Computed values

Calculations on a Ta atom occupying a W lattice site (Ta_W) in ordered W0.5Mo0.5Se1.5Te0.5 in P3m1, #156 (1 out of 4) with PBE+D3(BJ) yield a calculated largest eigenvalue gap in the neighborhood of the Fermi level of 0.434 eV and a calculated E_LUMO − E_HOMO of 0.000 eV.
With MACE-MPA-0 (machine-learned potential), we obtain for the (010) surface of CdZn3O4 in Cm (5.0 Å film) a γ_surf of 0.81 J/m².
With DFT (PBEsol), we obtain for the (10-11) facet of SnGe2 in P-3m1, #164 (H-capped slab of thickness 10.3 Å) (remark: doubtful: the gap is so narrow that the bands may be crossed or inverted) a calculated band gap Eg of 0.09 eV.
Calculations on neutral antisite Al on the Ag sublattice (Al_Ag) in Ag3Al in Pm-3m, #221 (32-site supercell, μ_Al at the Al-rich limit) with PET-OMat-S (machine-learned potential) yield a formation energy of -0.09 eV.
With DFT (LDA), we obtain for theophrastite (H2NiO2) a hole effective mass mh* harmonically averaged over directions of 1.276 mₑ and a highest spin magnetic moment among all atomic sites of 1.573 μ_B. In the lab, it shows an ordered moment of 2 μB (beta, brucite type, powder, for Ni, neutron diffraction).
With DFT (PBEsol), we obtain for a (11-20) thin film of CaKCO3F (~8 Å thick, outermost O replaced by Se) a CBM depth below vacuum of 2.22 eV.
Calculations on the (100) surface of AuCuAl4 in I422 (6.1 Å film) with DFT (PBEsol) yield a calculated band gap Eg of 0.00 eV.
With DFT (PBEsol), we obtain for a neutral O vacancy (V_O) (next to 2 Ir) in IrWO6 in P4/mmm, #123 (32-atom supercell, elemental reference states) a formation energy of 2.79 eV.
With HSE06@PBE, we obtain for the (010) surface of Ga2GeSiO7 in Cm (8.2 Å film) a calculated band gap Eg of 4.64 eV.
With DFT (PBE), we obtain for N substituting for O (site 3 of 3) in RuIr3O8 in C2/m (6.25% N) a D(E) averaged from about 0.4 eV below to about 0.4 eV above EF of 0.469 states/eV per atom.
Calculations on the (010) facet of SnGe2N4 in P21/m, #11 (film thickness 4.8 Å) with DFT (LDA) yield a calculated band gap Eg of 0.21 eV.
With SCAN, we obtain for AlMg4Sb in R-3m, #166 (remark: doubtful) a D(E) averaged from about 0.4 eV below to about 0.4 eV above EF of 0.183 states/eV per atom.